First-principles data

| compound | space group | system | lab value | theory | remark | result |
|---|---|---|---|---|---|---|
| Cs₅AuO₂S | P4/mmm | - | - | DFT-PBEsol | - | elastic constant C33 56.17 GPa; elastic constant C44 4.66 GPa; median of the optical transition energies 6.062 eV; ν_VRH 0.342; polycrystalline P-wave velocity 2.640 km s⁻¹; isotropic aggregate V_S 1.295 km s⁻¹ |
| K2ZrTiO6 | Cm | - | - | GW (G₀W₀@r²SCAN) | - | computed energy gap 4.38 eV |
| intermetallic TiTa₃Nb₂Ru₆ | P4mm | - | - | DFT-PBEsol | - | K_0 251 GPa |
| lanthanum lutetium oxide | P3m1 | - | - | DFT-PBEsol | - | heat of formation -3.51 eV/atom |
| Rb2Al2BiAsH2 | Pm | -0.8% uniaxial strain along [010] | - | PET-MAD-S 1.6+D3(BJ) (machine-learned potential) | - | mean atomic volume 25.3 Å^3/atom |
| TaOsP (tantalum osmium phosphide) | Pnma | - | - | PET-MAD-S 1.6 (machine-learned potential) | - | heat of formation -0.61 eV/atom |
| La₃Cu₄Si₄ (lanthanum copper silicide) | I-43m | - | - | DFT-PBEsol | - | density of states N(E) averaged over approximately E_F ± 0.4 eV 0.530 states/eV per atom |
| Ga₂Al₂N₃P | R3m | - | - | PET-MAD-S 1.6 (machine-learned potential) | - | elastic constant C44 74.77 GPa; ν_VRH 0.285; hardness (Vickers, empirical estimate) 12.12 GPa; polycrystalline P-wave velocity 7.846 km s⁻¹; isotropic aggregate V_S 4.299 km s⁻¹; Debye temperature from elastic constants 611.1 K |
| ordered Cd₀.₂₅Hg₀.₅Zn₀.₂₅S | P3m1 | - | - | DFT (LDA) | doubtful: the gap is so narrow that the bands may be crossed or inverted | computed energy gap 0.12 eV |
| InAlBAs₃ | P3m1 | P3m1 ordered phase, 50% dissimilar pairs | - | hybrid DFT (HSE06) | - | computed energy gap 0.47 eV |
| intermetallic LuPt₂Al₂ | P4/nmm | uniaxial strain ε = -1% along [110] | - | DFT (r2SCAN) | - | mean atomic volume 17.7 Å^3/atom |
| intermetallic W₆NiGa | Pm-3 | biaxially strained by +2.4% in the (110) plane | - | DFT (r2SCAN) | - | volumetric mass density 16.55 g/cm3; mean nearest-neighbour distance 2.550 Å; shortest center-to-vertex distance in the W coordination polyhedron 2.468 Å; distance from tungsten to the furthest atom in its first coordination sphere 3.104 Å; strain component in the direction normal to (110) -1.970 % |
| fct iron platinum | - | +1.5% [110]/[001] shear strain | unstrained FePt (P4/mmm): net moment = 1.7 μB/atom | DFT-PBEsol | - | net magnetization 1.60 μ_B/atom |
| Lu2Ru2O7 | Fd-3m | - | a = 10.075 Å (neutron diffraction) | DFT (r2SCAN) | - | lattice parameter a 10.07 Å; volumetric mass density 8.629 g/cm3; mean nearest-neighbour distance 2.047 Å |
| HfVSe₄ (hafnium vanadium selenide) | P2₁/m | collinear AFM, moments changing sign from one (010) plane to the next | - | r²SCAN+D3(BJ) | - | net magnetization 0.03 μ_B/atom |
| ordered In₀.₆Al₀.₄P | R-3m | - | - | vdW-DF-cx | doubtful: it includes the strain energy of another functional's geometry | heat of formation -0.15 eV/atom |
| intermetallic Hf₂Mo | C2/m | - | - | DFT (r2SCAN) | - | heat of formation -0.05 eV/atom |
| NaLi₂Rh₃S₆ (sodium lithium rhodium sulfide) | R-3 | - | - | SCAN0 | - | computed lowest direct bandgap 3.228 eV |
| intermetallic Mn₅In₂Al | I4/mmm | - | - | vdW-DF-cx | - | net magnetization 1.22 μ_B/atom |
| cubic perovskite potassium cadmium fluoride | - | constrained to the RbCdF₃ lattice | - | evGW0@r²SCAN | - | computed lowest direct bandgap 8.624 eV; median of the optical transition energies 17.98 eV |
| intermetallic FeMgIn₃ | Pm-3m | - | - | DFT (r2SCAN) | not the ground state; doubtful | volumetric mass density 5.859 g/cm3; mean nearest-neighbour distance 2.673 Å; lattice parameter a 4.937 Å; mean bond length between the Fe site and its 6 nearest neighbours 2.469 Å |
| C₆H₁₄AgN₄O₁₂ | P-1 | biaxially strained by -1% in the (001) plane | - | DFT (r2SCAN) | doubtful: the average over energy may be far from the value at the Fermi level itself, and can even change the other way | density of states N(E) averaged over approximately E_F ± 0.4 eV 0.083 states/eV per atom |
| intermetallic ZrFeCo₄ | F-43m | biaxially strained by -2.4% in the (001) plane | - | DFT (r2SCAN) | - | mean atomic volume 12.6 Å^3/atom |
| Cs₂AuH₅ (cesium gold hydride) | I4mm | biaxially strained by -2% in the (001) plane | - | MS2 | - | harmonic average of the effective mass of holes over crystal directions 1.442 m_e; strain-induced change in total energy 1.305 meV atom⁻¹; mean in-plane normal stress in the tension-positive convention -0.360 GPa |
| LiSr₂AuO₄ (lithium strontium gold oxide) | P4/mmm | +2% biaxial (001) strain at constant perpendicular cell length | - | mBJ | - | harmonic average of the effective mass of holes over crystal directions 1.606 m_e |
| BeCd₃Zn₆S₁₀ (beryllium cadmium zinc sulfide) | Pm | - | - | PET-MAD-S 1.6+D3(BJ) (machine-learned potential) | without LO-TO splitting | top zone-centre optical mode 568 1/cm |
| GdLa₂O₄Cl | P4/mmm | - | - | DFT-PBEsol | - | volumetric mass density 6.168 g/cm3; mean nearest-neighbour distance 2.435 Å; lattice parameter a 3.978 Å; lattice parameter c 9.093 Å; mean bond length between the Gd site and its 8 nearest neighbours 2.421 Å |
| Cu₂ZnSiSSe₃ | Cm | Cm ordered phase, 50% dissimilar pairs | - | GW (G₀W₀@HSE06) | - | computed energy gap 1.92 eV |
| ScGaTa₂O₈ (scandium gallium tantalum oxide) | Cm | - | - | hybrid DFT (HSE06) | - | computed lowest direct bandgap 5.992 eV |
| intermetallic Ca₂Co₃Cd | R-3m | - | - | DFT-PBEsol | - | density of states N(E) averaged over approximately E_F ± 0.2 eV 0.744 states/eV per atom; spin polarisation in the vicinity of the Fermi level -46.05 %; largest on-site spin moment 1.295 Bohr magnetons; orbital magnetic moment of the most magnetic element 0.087 Bohr magnetons; polycrystalline shear modulus in the Voigt-Reuss-Hill approximation 34.59 GPa; VRH-averaged elastic modulus E 91.32 GPa |
| intermetallic Hf₂Co₃Ni₄ | C2/m | biaxially strained by -2.4% in the (010) plane | - | PBEsol+SOC | - | net magnetization 0.32 μ_B/atom |
| InPO | C2/m | - | - | DFT (LDA) | doubtful | harmonic average of the effective mass of holes over crystal directions 0.565 m_e |